DFT results

GGA-PBEsol run on KFeO3 (R-3m) finished: mean atomic volume = 12.6 A^3/atom
GGA-PBEsol run on Ba4Pd2Au (R-3m) finished: mean atomic volume = 32.5 A^3/atom
HSE run on V6Cr3MoAl2 (I4mm) finished: mean atomic volume = 13.1 A^3/atom
PET-OMat-S (machine-learned potential) run on La2Ni2Sn (P4/mbm) finished: mean atomic volume = 22.5 A^3/atom
PET-OMAD-S (machine-learned potential) run on Ba2SH2 (P-3m1) finished: mean atomic volume = 24.9 A^3/atom
GGA-PBEsol run on RbFeO6I (P312) finished: mean atomic volume = 15.4 A^3/atom
HSE run on LaMoN3 (P21/m) finished: mean atomic volume = 16.7 A^3/atom
SOGGA11 run on Ca2BiSbO7 (Imma) finished: mean atomic volume = 14.1 A^3/atom
r²SCAN run on PdAu2Zn2 (R-3m) finished: mean atomic volume = 15.5 A^3/atom
r²SCAN run on In2SnGeO7 (Cm) finished: mean atomic volume = 13.8 A^3/atom
GGA-PBEsol run on RbPt2S3 (R-3m) finished: mean atomic volume = 24.0 A^3/atom
optPBE-vdW run on MoP (Pnma) finished: mean atomic volume = 14.9 A^3/atom [experiment: MoP (P-6m2): volume 14.35 Å³/atom (diffraction)]